PBE+D3(BJ) gives MoWSe$_{4}$ in P$\bar{6}$m2 (-1.5% biaxial strain in the (0001) plane) a volume of 19.3 Å³ per atom.

SevenNet-0 (machine-learned potential) predicts that ScInN2 in C2/m has a volume of 12.3 Å³ per atom.

Experimentally, WP2 (Cmc21) has a = 3.165, b = 11.16, c = 4.973 Å (diffraction, on the paper's own axes). Experimentally, unstrained WP2 (MoP2 type, Cmc21) has a density of 9.17 g/cm³. DFT (PBE) predicts that WP$_{2}$ in Cmc2$_{1}$ (-1% uniaxial strain along [010]) has a lattice constant a of 3.194 Å, a lattice constant b of 11.10 Å, a lattice constant c of 5.016 Å, a density of 9.177 g/cm³, a mean distance to the nearest neighbour of 2.272 Å and a shortest distance from P to its first shell of neighbours of 2.165 Å.

DFT-LDA predicts that AlNi in R-3m (on the lattice of AlCu) has a density of states within about 0.2 eV of the Fermi level of 0.464 states/eV per atom, a mean Fermi velocity of 5.685 10⁵ m/s and a largest spin moment on one atom of 0.000 μB.

DFT-LDA predicts that NaLiFe2F6 in Amm2 (+1% uniaxial strain along [001]) has a largest spin moment on one atom of 3.638 μB.

MACE-MPA-0 (machine-learned potential) gives WZrSi$_{4}$ in P2 a lowest optical phonon at the zone centre (negative if imaginary) of 92.61 cm⁻¹.

LAK gives Ti3CrMo2N6 in P-6 a calculated band gap of 0.00 eV.

DFT (PBEsol) predicts that SnSiO$_{4}$ in Cmmm (-1% biaxial strain in the (001) plane) has a volume of 9.8 Å³ per atom.

DFT (PBE) predicts that K$_{4}$OI$_{2}$ in I4/mmm (-2% biaxial strain in the (100) plane) (remark: doubtful: the differences between the cells may be largely numerical noise or rounding) has a hole mass (harmonic mean over directions) of 1.658 m_e.

Experimentally, Ga2O3 (β, monoclinic) has a band gap of 4.8 eV (approximate). HSE06@PBE predicts that Ga2O3 in P3121 has a calculated band gap of 3.45 eV.

DFT (PBE) predicts that Pb$_{2}$SeS in P4/mmm (+2.4% uniaxial strain along [001], other dimensions held) has an energy relative to the unstrained cell of 5.415 meV/atom and a uniaxial stress, positive in tension of 2.441 GPa.

r2SCAN+rVV10 gives RuCu2 in Fm-3m a largest spin moment on one atom of 1.652 μB.

PET-OMAD-S (machine-learned potential) gives Ga$_{2}$In$_{3}$NSb$_{4}$ in R3m a lowest optical phonon at the zone centre (negative if imaginary) of 20.60 cm⁻¹.

PBE0 predicts that Ge$_{3}$Si$_{5}$ in Pmm2 (+1% biaxial strain in the (001) plane) (remark: doubtful: the step to a band edge, which was taken from another method's bands, may not hold here) has a calculated band gap of 1.51 eV.

In experiments on Fe (Im-3m), the volume is 11.64 Å³/atom (10 K, diffraction). SevenNet-l3i5 (machine-learned potential) predicts that bcc Fe has a volume of 11.5 Å³ per atom.

r2SCAN meta-GGA gives Na3Y3Se5S in Cm a lattice constant a of 7.110 Å, a lattice constant b of 12.31 Å, a lattice constant c of 7.278 Å, a density of 4.204 g/cm³, a mean distance to the nearest neighbour of 2.862 Å and a β of the conventional cell of 109.0 °.